DFT results

At the MACE-MPA-0 (machine-learned potential) level, tetragonal NaAgSe [P4/nmm, tetragonal] (+1.5% biaxial strain in the (001) plane) shows a minimum optical phonon frequency ω_min at the Γ point (imaginary modes negative) of 58.83 cm-1.
According to RPBE, M-YTaO4 [C2/c] (remark: doubtful: it includes the strain energy of another functional's geometry) has an E − E(P2/c) of 5.33 meV per atom.
At the HSE06@PBE level, trigonal Cd₄SSeTe₂ [P3m1, trigonal] (+1.5% biaxial strain in the (0001) plane) shows a calculated direct gap Eg,dir of 0.883 eV.
According to DFT-LDA, Cr3GaP [Pm-3m] has a mean atomic volume of 14.7 Å3/atom.
According to r2SCAN meta-GGA, cubic CoPt [Pm-3m, cubic] has a magnetization M of 1.22 μ_B/atom. Experimentally, CoPt (tetragonal, P4/mmm) has a saturation moment per atom of 1.18 μB (low temperature).
According to DFT (PBEsol), Zn2InAl3O8 [R-3m] has a hole conductivity effective mass (directional harmonic mean) of 1.766 m₀, an arithmetic mean of the Voigt and Reuss shear moduli of 90.82 GPa, a Hill-averaged Young's modulus of 233.5 GPa, a C11 of 308.9 GPa and a C12 of 112.0 GPa.
At the DFT (PBEsol) level, tetragonal strontium titanate [P4mm, tetragonal] (remark: doubtful: it includes the strain energy of another functional's geometry) shows an E − E(Pm-3m) of 0.27 meV per atom.
At the r2SCAN meta-GGA level, trigonal Zr₃Ta₃C₄ [P3m1, trigonal] (remark: doubtful) shows a DOS within ~0.2 eV of EF of 0.597 states/eV per atom.
According to GFN1-xTB (tight binding), rhombohedral In₂Al₂PAs₃ [R3m, rhombohedral] has a mean atomic volume of 24.2 Å3/atom.
At the DFT (PBEsol) level, rhombohedral bismuth ferrite [R3c, rhombohedral] (no spin) shows a lattice parameter a of 5.402 angstrom, a c-axis length of 12.85 angstrom, a mass density of 9.595 g/cm³ and an average nearest-neighbor distance of 2.005 angstrom. Experiment gives BiFeO3 (R3c) a = 5.571, c = 13.872 Å (ceramic, 298 K, XRD Rietveld refinement) and a density of 8.37 g/cm³.
At the DFT (PBE) level, diamond cubic tin shows a mean atomic volume of 36.9 Å3/atom. In experiments on it, the volume is 34.19 Å³/atom (diffraction).
According to r2SCAN meta-GGA, Y-123 (YBa₂Cu₃O₇) (+2.25% shear strain between [010] and [100]) has a DOS within ~0.4 eV of EF of 0.246 states/eV per atom, an E_strain of 2.009 meV per atom and a shear stress of 2.165 GPa.
At the DFT (PBEsol) level, rhombohedral Be₃MnAu₃Ag [R3, rhombohedral] shows a mean atomic volume of 13.4 Å3/atom.
According to PW91, tetragonal InLiO [P4/mmm, tetragonal] has a mean atomic volume of 13.9 Å3/atom.
According to HSE06@PBE, chalcopyrite MgSiN2 [I-42d] has a calculated energy gap of 4.78 eV. In experiments on MgSiN2 (wurtzite-type superstructure, orthorhombic, Pna21), the band gap is 5.6 eV (powder, X-ray absorption and emission spectroscopy).
According to PET-OMat-S (machine-learned potential), tetragonal InAl₇ [P4/mmm, tetragonal] has a formation enthalpy of 0.08 eV per atom.
At the DFT (PBEsol) level, monoclinic KH₂PO₃Te [Cm, monoclinic] (remark: without LO-TO splitting) shows a highest phonon wavenumber at q = 0 (without LO–TO splitting) of 2276 cm-1.
According to MACE-MPA-0 (machine-learned potential), trigonal Mg₆SeTe₅ [P3m1, trigonal] has a mean atomic volume of 33.2 Å3/atom.
At the PET-OMat-S (machine-learned potential) level, CoNi4Si10 [R-3m] shows an arithmetic mean of the Voigt and Reuss shear moduli of 44.66 GPa, a Hill-averaged Young's modulus of 121.5 GPa, a C11 of 211.1 GPa, a C12 of 115.7 GPa, a C13 of 107.5 GPa and a C33 of 218.9 GPa.
According to MACE-MPA-0 (machine-learned potential), tetragonal HfZr₂NbO₈ [P-4m2, tetragonal] has a minimum optical phonon frequency ω_min at the Γ point (imaginary modes negative) of -70.97 cm-1.
According to DFT (PBEsol), tetragonal HfSnO₄ [P-4m2, tetragonal] has a minimum optical phonon frequency ω_min at the Γ point (imaginary modes negative) of 28.27 cm-1.
At the PBE0@PBE level, orthorhombic lead chloride (+2.25% biaxial strain in the (010) plane) shows a calculated energy gap of 5.54 eV. In experiments on unstrained PbCl2 (orthorhombic, Pnma), the band gap is 4.88 eV (298 K).
At the HSE06@PBE level, hexagonal zinc telluride [P6₃mc, hexagonal] shows a calculated direct gap Eg,dir of 1.912 eV. In the lab, ZnTe (F-43m) shows a band gap of 2.26 eV (298 K).
According to DFT (PBEsol), rhombohedral Ni₃CuAl₄ [R-3m, rhombohedral] has a lattice parameter a of 4.077 angstrom, a c-axis length of 19.99 angstrom, a mass density of 6.019 g/cm³, an average nearest-neighbor distance of 2.471 angstrom, a distance from copper to the closest atom in its first coordination shell of 2.509 angstrom and a maximum distance from Cu to its first-shell neighbors of 2.535 angstrom.